Simulation summary

Crystal  Symmetry  System  Theory  Remark  Result  experimental value
Cd-Pb compound CdPb<sub>3</sub>  Pm-3m  -  PBEsol  doubtful  density of states within about 0.4 eV of the Fermi energy 0.500 states/eV per atom; mixing enthalpy (reference states: Pb and Cd, both in space group Fm-3m) 45.47 meV atom⁻¹  -
BeTe (beryllium telluride)  F-43m  -  HSEsol  -  calculated energy band gap 2.5 eV  band gap 2.8 eV
TaZrCN  P4/mmm  -  PBEsol  -  softest optical mode frequency at q = 0 (negative if unstable) 179.3 cm⁻¹  -
6H-SiC  P6<sub>3</sub>mc  (11-20)-plane biaxial strain: +2.4%, cell clamped out of plane  HSE06@PBE  -  calculated direct gap E<sub>g</sub>,dir 4.061 eV  unstrained SiC (3C, F-43m): smallest direct gap 6.0 eV (298 K)
SrCaPd<sub>4</sub>P<sub>4</sub> (strontium calcium palladium phosphide)  Cmmm  -  WC  doubtful: it includes the strain energy of another functional's geometry  ΔE<sub>mix</sub> vs. I4/mmm SrPd<sub>2</sub>P<sub>2</sub> and I4/mmm CaPd<sub>2</sub>P<sub>2</sub> 2.923 meV atom⁻¹  -
Nb2AlC MAX phase  P63/mmc  +3.6% uniaxial strain along [0001]  r2SCAN  -  phonon-induced electrical resistivity parallel to the basal plane at room temperature 12.32 μΩ cm; phonon-limited electrical resistivity ρ<sub>c</sub> at room temperature 66.04 μΩ cm; total EPC strength λ 0.344; electron mean free path (EMFP) at room temperature 8.369 nm  unstrained Nb2AlC (P63/mmc): resistivity 39 μΩ cm (295 K), resistivity 29 μΩ cm (300 K)
Ca<sub>3</sub>Sb<sub>2</sub> (calcium antimonide)  P-3m1  -  PBEsol  -  average volume per atom 32 Å3/atom  -
Be-Al-Ni compound BeAlNi<sub>2</sub>  Fm-3m  -  MS2  -  density of states within about 0.4 eV of the Fermi energy 0.513 states/eV per atom; ΔE<sub>mix</sub> vs. Pm-3m BeNi and Pm-3m AlNi 65.66 meV atom⁻¹  -
W<sub>2</sub>NbCN<sub>2</sub>  P-6m2  -  PBEsol  -  in-plane ρ<sub>0</sub> × λ (⊥ c) 12.12 10⁻¹⁶ Ω m²; ρ<sub>0</sub> × λ (∥ c) 12.97 10⁻¹⁶ Ω m²; Poisson's ratio (Voigt–Reuss–Hill average) 0.232; longitudinal acoustic velocity (polycrystalline average) 7.329 km s⁻¹; polycrystalline transverse sound velocity 4.331 km s⁻¹; Debye temperature (elastic) 656.5 K  -
alpha-GeTe  R3m  at 2 gigapascals  PBEsol  -  bulk modulus K 55 GPa  GeTe (R3m) at ambient pressure: bulk modulus 35 GPa (synchrotron powder XRD in a diamond anvil cell)
B<sub>3</sub>N<sub>2</sub>As  I-4m2  -  WC  -  calculated energy band gap 0.7 eV  -
VTaCN  P-6m2  -  LDA  -  density of states within about 0.2 eV of the Fermi energy 0.463 states/eV per atom; ⟨v<sub>F</sub>⟩ 4.856 10⁵ m/s  -
SnSiO4  Cmmm  -  PBE  -  formation enthalpy -2.0 eV atom⁻¹  -
AlGa<sub>2</sub>As<sub>2</sub>Sb  I-4m2  -  r2SCAN  -  average volume per atom 25 Å3/atom  -
Mo-Ag compound MoAg<sub>2</sub>  Immm  in the MoPt<sub>2</sub> lattice  r2SCAN  -  calculated energy band gap 0.0 eV  -
rock-salt NaCl  Fm-3m  at 8 GPa  PBE+D3(BJ)  -  m<sub>e</sub>* 0.38 m₀  -